Computed values

1. tetragonal La<sub>2</sub>NiCuC (space group #123), fixed La<sub>2</sub>NiZnC cell: DFT-HSE06 density of states within about 0.2 eV of the Fermi level 0.563 states/eV per atom, spin polarisation near the Fermi level 21.88 %, largest spin moment on one atom 0.376 μB
2. hexagonal RbPdH<sub>3</sub> (space group #194): DFT-r2SCAN density of states within about 0.2 eV of the Fermi level 0.109 states/eV per atom
3. Cu2GaAlSe2S2 (space group P1): WC volume 20.1 Å³/atom
4. AsBi3P2 (space group Cm): rVV10 volume 29.5 Å³/atom
5. orthorhombic BaSrRu<sub>4</sub>Ge<sub>2</sub>AsP (space group #38): r²SCAN+SOC density of states within about 0.4 eV of the Fermi level 0.457 states/eV per atom
6. HBr phase III, at a pressure of 1 GPa: HSE06+D3 calculated smallest direct gap 5.993 eV
7. monoclinic Mg<sub>4</sub>CdZnO<sub>6</sub> (space group #10): HISS calculated smallest direct gap 5.342 eV
8. LaTaSi (space group P4/nmm): DFT-HSE06 (remark: doubtful) density of states within about 0.2 eV of the Fermi level 0.475 states/eV per atom
9. orthorhombic BaSi (space group #62): PET-OMat-S (machine-learned potential) energy of formation -0.42 eV/atom; vs experiment: BaSi (Cmcm): formation enthalpy -100.2 kJ/mol (powder, Knudsen effusion vapour pressures)
10. CaYPd4Ga2 (space group P-6m2): DFT-HSE06 (remark: doubtful: it includes the strain energy of another functional's geometry) energy of formation -0.96 eV/atom
11. tetragonal NbRh<sub>2</sub>Hg (space group #139): SevenNet-l3i5 (machine-learned potential) (remark: doubtful: it relaxed to a cell whose proportions differ from the given one's by over 8%) bulk modulus 189 GPa
12. HfPtSSe3 (space group P3m1): rVV10 energy of formation -0.91 eV/atom
13. orthorhombic In<sub>2</sub>Ga<sub>2</sub>P<sub>3</sub>Sb (space group #35): DFT-r2SCAN hole mass (harmonic mean over directions) 0.122 m_e
14. monoclinic Sn<sub>2</sub>O<sub>3</sub> (space group #12): M08-HX calculated band gap 4.57 eV
15. rhombohedral Mg<sub>2</sub>Zn<sub>3</sub>Te<sub>5</sub> (space group #160): r²SCAN+D3(BJ) mean electronic relative permittivity 6.540, long-wavelength refractive index (mean over directions) 2.557
16. rhombohedral BeCd<sub>2</sub>ZnTe<sub>4</sub> (space group #160): DFT-PBEsol elastic Debye temperature 195.9 K
17. orthorhombic Ir<sub>2</sub>PdZn<sub>3</sub> (space group #65): DFT-HSE06 calculated band gap 0.00 eV
18. orthorhombic CsClF<sub>2</sub> (space group #58): PET-MAD-S 1.6 (machine-learned potential) volume 26.3 Å³/atom
19. tetragonal Rh<sub>3</sub>CuAl<sub>4</sub> (space group #123): DFT-HSE06 (remark: without LO-TO splitting) top optical phonon 412 cm-1
20. tetragonal Cd<sub>2</sub>HgTe<sub>3</sub> (space group #115): DFT-PBEsol lowest optical phonon at the zone centre (negative if imaginary) 20.83 cm⁻¹, mean lattice thermal conductivity at 300 K 1.720 W/(m K), lattice thermal conductivity across the c axis at 300 K 1.843 W/(m K), lattice thermal conductivity along the c axis at 300 K 1.473 W/(m K), mean lattice thermal conductivity at 300 K with a single isotope of each element 1.729 W/(m K)
21. triclinic KNaTeBrCl<sub>5</sub> (space group #1): DFT-r2SCAN density 2.568 g/cm³, mean distance to the nearest neighbour 2.667 Å, lattice constant a 6.763 Å, lattice constant b 6.975 Å, lattice constant c 7.049 Å, mean distance from Br to its 3 nearest neighbours 3.015 Å
22. trigonal PbZnSeTe (space group #156), fixed CdZnSeTe cell: PET-OMat-S (machine-learned potential) (remark: without LO-TO splitting) top optical phonon 230 cm-1
23. rhombohedral MgSc<sub>2</sub>ZrO<sub>6</sub> (space group #146): r²SCAN+D3(BJ)-ATM (remark: doubtful) hole mass (harmonic mean over directions) 2.945 m_e
24. La4SnGe3 (space group Cm), -3% biaxial strain in the (010) plane, other dimensions held: PET-OMat-S (machine-learned potential) lowest optical phonon at the zone centre (negative if imaginary) 53.43 cm⁻¹